Simulation summary

formula & symmetry & case & functional & remark & net magnetic moment μ [μ_B/atom] & expt. \\
\hline
Cs$_{2}$LiMnCl$_{6}$ & No. 225 & - & r²SCAN & - & 0.40 & - \\
CoPt$_{3}$ & No. 221 & (110) in-plane biaxial strain of +1% & PBEsol & - & 0.75 & unstrained Co0.25Pt0.75 (Pm-3m): saturation moment per atom = 0.61 μB \\
NaFeF$_{3}$ & No. 63 & uniaxial ε_[010] = +2%, ε$_{⊥}$ = 0 & PBEsol & - & 0.80 & - \\
anti-ThCr2Si2-type Dy$_{2}$BiO$_{2}$ & - & 10 GPa & EV93 & - & 1.97 & - \\
infinite-layer nickelate GdNiO$_{2}$ & - & 12 GPa & HSE06 & - & 1.99 & - \\
LuNiO$_{3}$ & No. 62 & - & r²SCAN & - & 0.20 & - \\
Heusler MnCo2Si & Fm-3m & - & LDA & doubtful: the smearing may have much effect on the result & 1.25 & saturation moment per atom = 1.25 μB (L2_1 Heusler) \\
NaLaNi$_{6}$O$_{8}$ & No. 148 & - & PBE+U & - & 0.00 & - \\
Tm3PbGe & Pm-3m & - & LDA & - & 0.93 & - \\
Cs$_{2}$LiCrH$_{6}$ & No. 164 & ferromagnetic (10$\bar{1}$1) planes stacked antiferromagnetically & revTPSS & - & 0.00 & - \\
Pt3Ni & P4/mmm & - & WC & - & 0.37 & - \\
Fe$_{8}$PtNi & No. 156 & - & PBEsol & - & 2.15 & - \\
MnNb2O6 & P42/mnm & - & r²SCAN & - & 0.56 & - \\
FeCuC5N6O & I4mm & - & PBEsol+U & - & 0.07 & - \\
Cr$_{3}$Au$_{5}$ & No. 65 & (001) in-plane biaxial strain of +1.5% & PBEsol & not the ground state & 1.52 & - \\
Ru$_{2}$Ge & No. 194 & - & rMS-RPBEl & - & 0.34 & - \\
MnIr$_{3}$Pd & No. 44 & - & r2SCAN-L & not the ground state & 0.51 & - \\
Hf4Ru3Co & Pmmm & -0.5% biaxial strain in the (001) plane & MS0 & - & 0.16 & - \\
Sc$_{3}$Co$_{2}$Ga & No. 123 & FM & HSE06 & - & 0.21 & - \\
MnPt$_{6}$Zn & No. 123 & - & PBEsol & - & 0.49 & - \\
Co & No. 225 & - & WC & - & 1.58 & saturation moment per atom = 1.7 μB (fcc, approximate value) \\
Zr4Ir2Co & R-3m & - & PBEsol & - & 0.13 & - \\
Ba$_{2}$SrRuS$_{6}$ & No. 87 & 1.5 GPa & PBEsol & - & 0.01 & - \\
CoTiCl$_{6}$ & No. 148 & - & TASK & - & 0.38 & - \\
Pd$_{2}$NiIn & No. 123 & in the unit cell of Pd$_{2}$AuIn & WC & - & 0.14 & - \\
Cu$_{2}$MnSiS$_{3}$Se & No. 8 & in the unit cell of Cu$_{2}$CdSiS$_{3}$Se & r²SCAN & - & 0.62 & - \\
Rh4NiCu5 & P3m1 & - & r²SCAN & - & 0.15 & - \\
NpSi & P21/m & +4.5% biaxial strain in the (100) plane & HSE06 & - & 0.00 & - \\
TaFe4Au & F-43m & - & TM & - & 1.06 & - \\
Heusler Co$_{2}$MnGa & - & - & r²SCAN & - & 1.10 & saturation moment per atom = 1.01 μB (L21, spontaneous magnetisation at 4.2 or 5 K) \\
Ru2Co3Rh & Pmm2 & - & MS1 & - & 1.09 & - \\
CaMnRuGe$_{2}$ & No. 119 & ferromagnetic alignment & AM05 & - & 0.51 & - \\